* TiMgSnTe<sub>4</sub> (#160), atomically thin sheet, 2-layer stack: rVV10 density of states within about 0.2 eV of the Fermi level 0.511 states/eV per atom, spin polarisation near the Fermi level 55.11 %, largest spin moment on one atom 0.487 μB
* Al<sub>6</sub>Co (#71): MEAM (force field) bulk modulus 99 GPa
* ordered PbGe<sub>2.5</sub>Si<sub>2.5</sub> (#156), neutral point defect V<sub>Ge</sub> (site 5 of 5), simulation box of 36 atoms: DFT-r2SCAN mean outward shift of the defect site's first shell of neighbours -0.255 Å, largest shift of a host atom 0.285 Å
* shandite-type Ni3Sn2S2 (R-3m): SevenNet-l3i5 (machine-learned potential) formation energy -0.40 eV/atom
* CuPt-ordered In<sub>0.5</sub>Ga<sub>0.5</sub>P(11-20), 8.0 Å slab: DFT-PBEsol ionization potential 5.31 eV
* NbTa<sub>3</sub>Hf<sub>2</sub>C<sub>6</sub> (#10): r2SCAN+rVV10 density of states within about 0.4 eV of the Fermi level 0.281 states/eV per atom
* AgGaSbCl (R3m), (11-20) surface, 4.4 Å film: PBE+rVV10L (remark: doubtful: it includes the strain energy of another functional's geometry) surface energy 0.28 J/m2
* NbTiSi<sub>2</sub>(010) (#71), 4.5 Å slab: DFT-PBEsol calculated band gap 0.00 eV
* wurtzite AlAs (P63mc), (10-10) surface, 3.5 Å film: HSE06@PBE calculated band gap 3.27 eV [experiment: bulk AlAs (zinc blende, F-43m): band gap 2.1 eV (photoresponse of surface barrier contact)]
* FeSb<sub>2</sub>, (010) thin film, with a thickness of about 10 Å: WC magnetic moment 0.49 μB/atom
* tetragonal Al<sub>3</sub>Zr(100), 10.0 Å slab: DFT-PBEsol density of states within about 0.2 eV of the Fermi level 0.411 states/eV per atom
* ZrYCl<sub>2</sub> (#160), atomically thin sheet, 1-layer: DFT (LDA) cleavage energy 0.20 J/m2
* Co<sub>2</sub>Mo<sub>3</sub>Si<sub>3</sub> (#63): SevenNet-l3i5 (machine-learned potential) shear modulus (Hill average) 62.09 GPa, Young's modulus (Hill average) 170.2 GPa, highest zone-centre vibration of the computed cell 501.2 cm⁻¹
* Ag<sub>6</sub>CuLiO<sub>4</sub> (#5), point defect Cl<sub>O</sub>, site fraction 1/8: MACE-MPA-0+D3(BJ) (machine-learned potential) substitution energy 0.96 eV
* V<sub>2</sub>MnK<sub>2</sub>O<sub>7</sub> (#113): DFT-PBEsol largest spin moment on one atom 4.167 μB
* SnGeSi<sub>4</sub> (#8): DFT-HSE06 calculated smallest direct gap 1.244 eV
* AlCu (R-3m), neutral Al vacancy, 32-atom cell, Al-rich: PET-MAD-S 1.6 (machine-learned potential) formation energy 1.13 eV
* wurtzite CuCl (#186): RPBE volume 21.9 Å³/atom [experiment: volume 21.25 Å³/atom (diffraction)]
* ordered GeS<sub>0.5</sub>Te<sub>0.5</sub> (#8), neutral point defect V<sub>Ge</sub> (site 2 of 2), biaxially strained by -2% in the (100) plane ({0001} in hexagonal notation), cell of 36 atoms, elemental reference states: DFT-PBE (remark: doubtful: it includes the strain energy of another functional's geometry) formation energy 0.48 eV
* InScO<sub>3</sub>(11-20) (#161), 5.4 Å slab: DFT-PBEsol electron affinity 4.49 eV
* delafossite CoPdO<sub>2</sub>(11-20), 8.6 Å slab: DFT-PBE mean distance to the nearest neighbour 1.908 Å, distance between the film's outermost nuclei 7.119 Å, shortest distance between two atoms 1.846 Å
* NiPS3 (C2/m): DFT (LDA) largest spin moment on one atom 0.907 μB [experiment: ordered moment 1.05 μB (monoclinic layered honeycomb, for Ni, quoted from earlier experiment)]
* Al<sub>2</sub>GaIn<sub>2</sub>P<sub>5</sub> (#8), neutral point defect In<sub>Al</sub> (site 1 of 2), simulation box of 30 atoms: DFT-PBE mean outward shift of the defect site's first shell of neighbours 0.148 Å, largest shift of a host atom 0.150 Å
* W, (111) thin film, thickness ≈ 7 Å, Fe substituted for the outermost W: DFT-PBE work function 4.39 eV